DFT results

orthorhombic CrCl$_2$ (Pnnm) / HSE06 (remark: in its own antiferromagnetic order) / net moment: 0.00 μB per atom
triclinic Ce$_6$Si$_4$S$_{17}$ (P$\bar{1}$) / revPBE+D3 / net moment: 0.19 μB per atom
CoS2 (Pa-3) / optB86b-vdW / net moment: 0.33 μB per atom [observed: saturation moment per atom = 0.27 μB (pyrite)]
EuO (Fm-3m) / optB88-vdW / net moment: 3.47 μB per atom [observed: saturation moment per atom = 3.35 μB (NaCl type, 0 K)]
spinel Cr$_2$HgS$_4$ / r2SCAN0 / net moment: 0.86 μB per atom [observed: saturation moment per atom = 0.757 μB (spinel, 4 K)]
monoclinic Ni$_3$Ta (P2$_1$/m) / B3LYP / net moment: 0.00 μB per atom
Nb5Ge3 (I4/mcm) / PBEsol / net moment: 0.00 μB per atom
hexagonal ZrCl$_3$ (P6$_3$/mcm) / PBE+D3 / net moment: 0.00 μB per atom
rhombohedral Ni$_3$TeO$_6$ (R3) / optB86b-vdW / net moment: 0.20 μB per atom
o-FeLuO$_3$ / vdW-DF3-opt2 (remark: in its own antiferromagnetic order) / net moment: 0.00 μB per atom [observed: saturation moment per atom = 0.0108 μB (orthoferrite, in a saturating field, weak ferromagnetic moment of canted antiferromagnet)]
L21 FeCo$_2$Ge / B3LYP / net moment: 1.50 μB per atom [observed: saturation moment per atom = 1.48 μB (Heusler)]
VMoO5 (P4/n) / rVV10 (remark: in its own antiferromagnetic order) / net moment: 0.00 μB per atom
Pd2MnSn (Fm-3m) / vdW-DF2 / net moment: 1.06 μB per atom [observed: saturation moment per atom = 1.06 μB (L21, spontaneous magnetisation at 4.2 or 5 K)]
hexagonal Fe$_2$Se$_3$O$_9$ (P6$_3$/m) / r2SCAN+D3 (remark: D3 may have made this false; in its own antiferromagnetic order) / net moment: 0.00 μB per atom
rhombohedral Fe$_2$LuO$_4$ (R$\bar{3}$m) / r2SCAN+D4 (remark: in its own antiferromagnetic order) / net moment: 0.00 μB per atom [observed: saturation moment per atom = 0.4143 μB (charge-ordered layered rhombohedral-derived, magnetisation)]
Heusler SnTiPd$_2$ (Fm$\bar{3}$m) / MS2 / net moment: 0.00 μB per atom